First-principles data

Compound; Symmetry; System; Theory; Remark; Result; lab value
trigonal AgLi2IrH6; P-3m1, trigonal; +0.5% biaxial strain in the (0001) plane; PBEsol; -; "ΔE vs. the undeformed cell 0.075 meV atom⁻¹; avg. in-plane stress (+ = tension) 0.376 GPa"; -
rhombohedral Sc2InGaO6; R3, rhombohedral; -; MACE-MPA-0 (machine-learned potential); -; V/N 12 Å³ per atom; -
monoclinic PbTiAs2O8; C2/m, monoclinic; +4.5% biaxial strain in the (010) plane; HSE06; -; "calculated direct band gap 4.295 eV; ΔE vs. the undeformed cell 15.59 meV atom⁻¹; avg. in-plane stress (+ = tension) 4.014 GPa"; -
orthorhombic CsAuTe; Cmcm, orthorhombic; -; LDA; -; calculated band gap Eg 1.5 eV; -
ZrSn4S4Se6; P3m1; -; rev-vdW-DF2; -; ΔEf -0.6 eV atom⁻¹; -
orthorhombic K2LiBi; Cmcm, orthorhombic; -; PET-MAD-S 1.6 (machine-learned potential); -; min. optical phonon freq. at Γ (imag. as negative) 44.48 cm^-1; -
monoclinic C26H16O2; P2_1/c, monoclinic; +2% biaxial strain in the (010) plane; HSE06+D3(BJ); doubtful: the cell isn't fully relaxed; V/N 10 Å³ per atom; unstrained C26H16O2 (P21/c): volume = 10.26 Å³/atom (296 K, diffraction)
monoclinic HfZrTiPtS8; P2/m, monoclinic; -; HSE06; -; "lowest photon energy hν with α ≥ 10 μm⁻¹ 1.918 eV; spectral reflectance at 589 nm 36.97 %; 589 nm refractive index 3.953; optical extinction coefficient at a wavelength of 589 nm 0.745; 193 nm refractive index 2.131; optical extinction coefficient at a wavelength of 193 nm 1.729"; -
orthorhombic Ag2CoGeSe4; Pmn2_1, orthorhombic; -; r2SCAN; not the ground state; maximum atom-resolved spin moment 2.382 μB; -
rhombohedral Na2HgMnCl6; R3, rhombohedral; spins ferromagnetic; M08-SO; -; calculated band gap Eg 5.4 eV; -
cubic RhRu7; Fm-3m, cubic; -; LDA; doubtful: it includes the strain energy of another functional's geometry; ΔEf 0.1 eV atom⁻¹; -
rhombohedral Cu3AuS2; R32, rhombohedral; -; HSE12s; -; calculated band gap Eg 2.2 eV; -